## Nb2Co21B6 (space group Fm-3m)
GGA-PBE results
magnetization M: 0.65 μB/atom

## WNbS2Te2 (space group P3m1), uniaxial strain ∥ [11-20]: -1%
rVV10 results
computed band gap: 0.00 eV

## Ru2CoNiAl4 (space group Cmmm), (001) biaxial strain, ε = -2%
DFT-LDA results
DOS near EF (about ±0.2 eV): 0.493 states/eV per atom

## BaPbTi2O6 (space group P4/mmm)
GGA-PBE results
computed band gap: 1.86 eV

## Mn2AgZn (space group P4/mmm)
GGA-PBE results
remark: not the ground state
mean atomic volume: 15.0 A^3/atom

## hexagonal FeSe, (0001) biaxial strain, ε = +0.75%
GGA-PBE results
DOS near EF (about ±0.2 eV): 1.090 states/eV per atom
average vF: 3.029 10⁵ m/s
DOS spin polarization near EF: -42.83 %
maximum atom-resolved spin moment: 2.337 μ_B
strain energy per atom: 0.845 meV atom⁻¹
half-trace of the in-plane stress tensor (compression negative): 1.130 GPa

## Mn5Sb3O14 (space group P31m)
PBE+U results
unit-cell edge length a: 8.874 Å
lattice constant c: 4.872 Å

## Mg4TeSSe2 (space group Pm)
MACE-MPA-0 (machine-learned potential) results
Voigt–Reuss–Hill shear modulus: 16.09 GPa
E_Hill: 43.02 GPa
Poisson's ratio νH in the Hill approximation: 0.337
polycrystalline P-wave velocity: 4.604 km/s
shear sound speed (polycrystalline): 2.283 km/s
Debye temperature from elastic constants: 251.5 K

## Pt3NiSi4 (space group R3)
DFT-LDA results
computed band gap: 0.00 eV

## Cd4Pd3AuPb4 (space group C222)
GGA-PBEsol results
ρ: 11.52 g cm⁻³
mean distance to the closest neighbouring atom: 2.839 Å
unit-cell edge length a: 9.497 Å
b: 9.646 Å
lattice constant c: 5.648 Å
⟨d⟩ from the Cd site to its 15 NNs: 3.327 Å

## Ag2GaAlO4 (space group C2/m)
rSCAN results
wavenumber of the lowest-lying optical phonon at the Brillouin zone centre (negative if imaginary): -40.46 cm^-1

## SnGe2N4 (space group P21/m), (100) biaxial strain, ε = -1%
MACE-MPA-0 (machine-learned potential) results
mean atomic volume: 13.9 A^3/atom

## hexagonal-diamond Ge
GFN1-xTB (tight binding) results
mean atomic volume: 24.3 A^3/atom
observed: Ge (Fd-3m): volume = 22.63 Å³/atom (diffraction)

## rhombohedral Ba2BiTaO6, (0001) biaxial strain, ε = +1%
DFT-LDA results
mean atomic volume: 15.4 A^3/atom

## CdPbSTe (space group R3m)
DFT-LDA results
mh* (harmonic average over directions): 0.723 m₀

## Bi3SbTe6 (space group Pm), (001) biaxial strain, ε = +3%
PBE+D3(BJ) results
unit-cell edge length a: 7.778 Å
b: 4.486 Å
lattice constant c: 10.09 Å
ρ: 7.389 g cm⁻³
mean distance to the closest neighbouring atom: 3.091 Å
shortest Bi–neighbor distance in the first coordination shell: 3.070 Å

## Hg3S2Te (space group P3m1)
PET-OMAD-S (machine-learned potential) results
bulk modulus K: 49 GPa

## BiCoO3 (space group R3c), (0001) biaxial strain, ε = +1%
MACE-MPA-0 (machine-learned potential) results
strain energy per atom: 1.548 meV atom⁻¹
half-trace of the in-plane stress tensor (compression negative): 1.982 GPa

## AlB2Sb3 (space group P3m1)
PBE+D3(BJ) results
DOS near EF (about ±0.4 eV): 0.401 states/eV per atom

## InB2N3 (space group P-6m2)
PBEsol+D3 results
DOS near EF (about ±0.4 eV): 0.320 states/eV per atom

## Ga3B3N5As (space group P3m1), at 1 GPa
r2SCAN+rVV10 results
DOS near EF (about ±0.4 eV): 0.110 states/eV per atom

## Ir2Ni2GeSi (space group P3m1)
PET-OMat-S (machine-learned potential) results
wavenumber of the lowest-lying optical phonon at the Brillouin zone centre (negative if imaginary): 99.51 cm^-1

## ZrHfO4 (space group Pmmn)
DFT-LDA results
static relative permittivity: 42.8
observed: Hf0.5Zr0.5O2 (alloy, Pca21): static permittivity = 33.66 (at 100 kHz, 12 nm ALD ferroelectric film between TiN electrodes, annealed at 500 °C, from butterfly-shaped voltage sweep, capacitance-voltage)

## R8 Si (space group R-3)
SCC-DFTB (tight binding) results
Voigt–Reuss–Hill shear modulus: 61.97 GPa
E_Hill: 154.1 GPa
total energy with respect to the Ia-3 structure: 24.56 meV atom⁻¹
Poisson's ratio νH in the Hill approximation: 0.243
empirically estimated Vickers hardness: 9.357 GPa
observed: Si (Fd-3m): shear modulus = 63.7 GPa (300 K), Young's modulus = 170 GPa (single crystal, bulk value), Vickers hardness = 12 GPa; Si (diamond cubic, Fd-3m): Poisson's ratio = 0.28 (300 K, (100) orientation)

## fcc In
GGA-PBEsol results
DOS near EF (about ±0.2 eV): 0.470 states/eV per atom

## InGaAl2N4 (space group P-42m), +6.75% [110]/[001] shear strain
r2SCAN+D3(BJ) results
mh* (harmonic average over directions): 0.558 m₀
strain energy per atom: 23.73 meV atom⁻¹
shearing stress (τ): 9.614 GPa

## BaPbNb2O6 (space group P4mm), (001) biaxial strain, ε = +1%
GGA-PBEsol results
DOS near EF (about ±0.2 eV): 0.296 states/eV per atom
half-trace of the in-plane stress tensor (compression negative): 3.526 GPa

## Zn2In2S5 (space group P-3m1)
PET-OMat-S+D3(BJ) (machine-learned potential) results
formation energy: -0.63 eV atom⁻¹

## Th2GaH4 (space group I4/mcm)
r²SCAN results
ρ: 9.596 g cm⁻³
mean distance to the closest neighbouring atom: 2.223 Å
unit-cell edge length a: 7.550 Å
lattice constant c: 6.531 Å
⟨d⟩ from the Ga site to its 18 NNs: 3.162 Å

## CuH2N (space group I-4), at 2 GPa
optB88-vdW results
mean atomic volume: 9.7 A^3/atom

## LiBiHf2O6 (space group P4/mmm)
HSE results
computed band gap: 3.15 eV

## Ga2S3 (space group R-3)
GGA-PBE results
computed band gap: 0.25 eV
observed: Ga2S3 (α): band gap = 3.42 eV (77 K, transmission and reflectivity)